Simulation summary

Within EAM (force field), Ta7Cu6 (R-3m) is found to have a V/N of 15 Å3/atom.
Hf2NbMo3 (R-3m) was studied in PET-MAD-S 1.6 (machine-learned potential), where its V/N equals 18 Å3/atom.
Within r²SCAN, Mg2Y2MnS6 (C2/m) is found to have a V/N of 21 Å3/atom.
Fe2InS2 (I4/mmm) was studied in r²SCAN, where its V/N equals 17 Å3/atom.
Within r²SCAN, CaAgBi (P4/nmm) is found to have a V/N of 27 Å3/atom.
MgZn2Se2Te (P3m1) was studied in r²SCAN, where its V/N equals 26 Å3/atom.
Ba2CaTaO6 (C2/m) (-0.5% biaxial strain in the (001) plane) was studied in MACE-MPA-0 (machine-learned potential), where its V/N equals 16 Å3/atom.
Within PBEsol, V3WCN2 (Imm2) (under biaxial strain of +2.4% in the (010) plane) is found to have a V/N of 10 Å3/atom.
CoPtSi (P63/mmc) was studied in SevenNet-l3i5 (machine-learned potential), where its V/N equals 13 Å3/atom.
Zr2NiGeSi (C2/m) (-1.2% biaxial strain in the (001) plane) was studied in HSE06, where its V/N equals 16 Å3/atom.
Within SOGGA11, ScFeGe (I4/mmm) (magnetic moments reversed on every other (001) plane) (remark: doubtful: the cell isn't fully relaxed) is found to have a V/N of 17 Å3/atom.
Within PBEsol, WCu7 (I4/mmm) is found to have a V/N of 12 Å3/atom.
Within r²SCAN, Rb2MgCl2Br2 (I4/mmm) is found to have a V/N of 31 Å3/atom.
Within r2SCAN+D3(BJ)-ATM, C5H6N2S5 (P-1) is found to have a V/N of 14 Å3/atom.
Within PET-OMat-S (machine-learned potential), RuMo3 (P21/m) is found to have a V/N of 15 Å3/atom.
Within HSE06, ZrMn6GaPb5 (P-6m2) (remark: not the ground state) is found to have a V/N of 21 Å3/atom.
Within MACE-MPA-0 (machine-learned potential), TaCo2B (P21/c) is found to have a V/N of 11 Å3/atom.
C2H8IN (C2/m) was studied in r2SCAN+D3(BJ), where its V/N equals 11 Å3/atom.
Within r²SCAN, Ba3SrNi4O8 (Imm2) (-0.5% uniaxial strain along [001]) is found to have a V/N of 15 Å3/atom.
Pt4S (P-421c) (at 2.5 GPa) was studied in PBEsol, where its V/N equals 15 Å3/atom.
Within r²SCAN, TaNb5N6 (R3) is found to have a V/N of 13 Å3/atom.
In experiments on unstrained GeO2 (P3121), the volume is 13.54 Å³/atom (298 K, diffraction). Within r²SCAN, α-quartz GeO2 (P3121) (+0.75% uniaxial strain along [1-100]) is found to have a V/N of 14 Å3/atom.
KTcCl6 (R-3m) was studied in PBEsol, where its V/N equals 25 Å3/atom.
Experimentally, AgInS2 (R-3m) has a volume of 19.76 Å³/atom (diffraction). Within HSE06, AgInS2 (R-3m) is found to have a V/N of 20 Å3/atom.
Within MACE-MPA-0 (machine-learned potential), ScTaCoSi2 (C2/m) is found to have a V/N of 15 Å3/atom.
Pb3ZnSSe3 (Cm) was studied in PBEsol, where its V/N equals 27 Å3/atom.
HgZnSSe (R3m) (-3% biaxial strain in the (0001) plane) was studied in Stillinger-Weber (force field), where its V/N equals 23 Å3/atom.
Ta2Co2SiGe (Pm) was studied in HSE06, where its V/N equals 14 Å3/atom.
Within r²SCAN, CaLaPd2As2 (P-3m1) (under biaxial strain of -0.75% in the (0001) plane) is found to have a V/N of 22 Å3/atom.
Li2HgSiS2Se2 (Fmm2) was studied in HSE06, where its V/N equals 22 Å3/atom.
Within PBEsol, PtNi2In4 (R-3m) is found to have a V/N of 19 Å3/atom.
Within LC-ωPBE, Al6PAs5 (R3) is found to have a V/N of 22 Å3/atom.